compound, space group, case, method, remark, result, lab value
Zn2SnGeO6, "R3, no. 146", "biaxially strained by +1.6% in the (0001) plane, cell otherwise fixed", GGA-PBEsol, doubtful, hole eff. mass (directional harmonic avg.) 3.237 m_0, -
Mn4SeTe3, P4mm, -, PBE+D3(BJ), not the ground state, density 6.968 g/cm³; average nearest-neighbor distance 2.486 Å; a-axis lattice constant 3.639 Å; c-axis lattice parameter 12.26 Å; average distance from the Mn site to its 8 nearest neighbors 2.541 Å, -
LiGaO2, Pna21, -, GGA-PBEsol, -, a-axis lattice constant 5.398 Å; lattice parameter b 6.365 Å; c-axis lattice parameter 5.014 Å; density 4.189 g/cm³; average nearest-neighbor distance 1.879 Å, "a = 5.406, b = 6.38, c = 5.013 Å (beta, orthorhombic, Pna2_1 setting, X-ray powder diffraction, on the paper's own axes), density = 4.187 g/cm³ (orthorhombic, point group mm2, single crystal)"
Ge2In2STe4, "Cm, no. 8", -, GGA-PBE, -, density of states within about 0.2 eV of the Fermi energy 0.297 states/eV per atom, -
W2IrAg, "Pmm2, no. 25", -, GGA-PBE, without LO-TO splitting, top zone-centre optical mode 216 cm⁻¹, -
Zn4SSeTe2, "Pm, no. 6", -, GGA-PBEsol, -, mean atomic volume 24 A^3/atom, -
GeScBiTe4, I-4m2, "+3% uniaxial strain along [001], other dimensions held", PET-MAD-S 1.6 (machine-learned potential), -, strain energy 7.090 meV atom⁻¹; σ_uniaxial (tensile > 0) 2.230 GPa, -
NaCl-type AlAs, -, -, GGA-PBE, -, a-axis lattice constant 5.306 Å; density 4.531 g/cm³; average nearest-neighbor distance 2.653 Å, "AlAs (zincblende, F-43m): density = 3.76 g/cm³ (calculated from lattice parameter)"
Y2In5N7, R-3m, -, GGA-PBEsol, -, density 7.725 g/cm³; average nearest-neighbor distance 2.353 Å; a-axis lattice constant 3.358 Å; c-axis lattice parameter 56.11 Å; average distance from the In site to its 6 nearest neighbors 2.351 Å, -
CoCu, "P-6m2, no. 187", biaxially strained by +1.6% in the (10-10) plane, vdW-DF, -, density of states within about 0.2 eV of the Fermi energy 0.980 states/eV per atom; mean carrier speed at the Fermi energy 3.292 10⁵ m/s; electron spin polarization in an energy window around E_F -66.52 %; maximum spin magnetic moment on a single atom 1.607 μ_B, -
WReS4, "P2_1/m, no. 11", at a pressure of 6 GPa, PBE+D3(BJ), -, density of states within about 0.4 eV of the Fermi energy 0.280 states/eV per atom, -
AlInB2Sb4, "P-4m2, no. 115", biaxially strained by -2% in the (110) plane, GGA-PBE, -, a-axis lattice constant 4.066 Å; c-axis lattice parameter 23.89 Å; density 5.473 g/cm³; average nearest-neighbor distance 2.452 Å; minimum first-shell distance around In 2.762 Å; first-shell In bond distance (max.) 2.764 Å, -